Computed values

[MACE-MPA-0 (machine-learned potential)] AlCu4 (No. 164): V/N = 12.6 Å3/atom
[r²SCAN] CoTi2Ge (No. 26): V/N = 14.7 Å3/atom
[GGA-PBEsol] Sn5HgSe6 (C2/m): V/N = 25.7 Å3/atom
[DFT-LDA] sinoite (disilicon dinitride oxide): V/N = 11.7 Å3/atom [observed: volume = 11.82 Å³/atom (diffraction)]
[PET-OMat-S (machine-learned potential)] BiAg5Mg4 (No. 123): V/N = 19.9 Å3/atom
[GGA-PBEsol] ordered Hg0.4Mg0.6S0.2Te0.4Se0.4 (No. 6): V/N = 29.1 Å3/atom
[MACE-MPA-0 (machine-learned potential)] In4IrCo (No. 97): V/N = 19.8 Å3/atom
[r²SCAN] ordered Sc0.75Ga0.25N (No. 15): V/N = 11.0 Å3/atom
[GGA-PBEsol] NbSrNO2 (No. 108): V/N = 13.1 Å3/atom
[r²SCAN] NiInSn (F-43m): V/N = 19.5 Å3/atom
[GGA-PBEsol] ZnAgAu6Ba2 (No. 12): V/N = 24.5 Å3/atom
[r²SCAN] Co2CrMnGe2 (No. 12): V/N = 12.7 Å3/atom
[r²SCAN] Ag3Pd2Mg3 (No. 189): V/N = 17.2 Å3/atom
[MACE-MPA-0 (machine-learned potential)] La2Mg2Sb2O (No. 139): V/N = 23.9 Å3/atom
[PET-MAD-S 1.6 (machine-learned potential)] SnWV4 (No. 65): V/N = 15.0 Å3/atom
[GGA-PBEsol] CoLa3 (No. 62): V/N = 27.6 Å3/atom